Computed values

Q: What does DFT (r2SCAN) give for Ni2Al3 (No. 139)?
A: The mass per unit volume is 5.293 g cm⁻³, the average nearest-neighbor distance is 2.454 Å, the a-axis lattice constant is 2.952 Å, the unit cell dimension c is 14.28 Å and the mean Ni-site bond distance (CN = 12) is 2.640 Å.
In experiments on Ni2Al3 (P-3m1), the density is 4.787 g/cm³ (X-ray).

Task: estimate the HSE06+D3 result for SiH3F (No. 14).
Answer: calculated band-gap energy 7.64 eV

Task: estimate the hybrid DFT (HSE06) result for NaAlSe2 (No. 122).
Answer: calculated minimum direct band gap 3.698 eV and hole effective mass (harmonic mean over directions) 0.618 m_0

Q: What does TM give for CuCoRhF6 (No. 149) (uud spin arrangement)?
A: The net magnetic moment μ is 0.11 μB/atom.

Task: estimate the DFT (r2SCAN) result for C11b NbSi2 (I4/mmm).
Answer: volume per atom 14.7 Å3/atom
In the lab, NbSi2 (P6222) shows a volume of 14.60 Å³/atom (diffraction).

Task: estimate the DFT (r2SCAN) result for La4AsS7 (P-4m2) (remark: without LO-TO splitting).
Answer: highest-frequency Γ mode without LO–TO splitting 275 cm^-1

Q: What does DFT (LDA) give for Pb3Cd2S5 (No. 139) (-1.5% biaxial strain parallel to (100))?
A: The hole effective mass (harmonic mean over directions) is 0.238 m_0.

Q: What does rev-vdW-DF2 give for B11 TiAg (remark: doubtful)?
A: The avg. Fermi velocity v_F is 3.421 10⁵ m/s.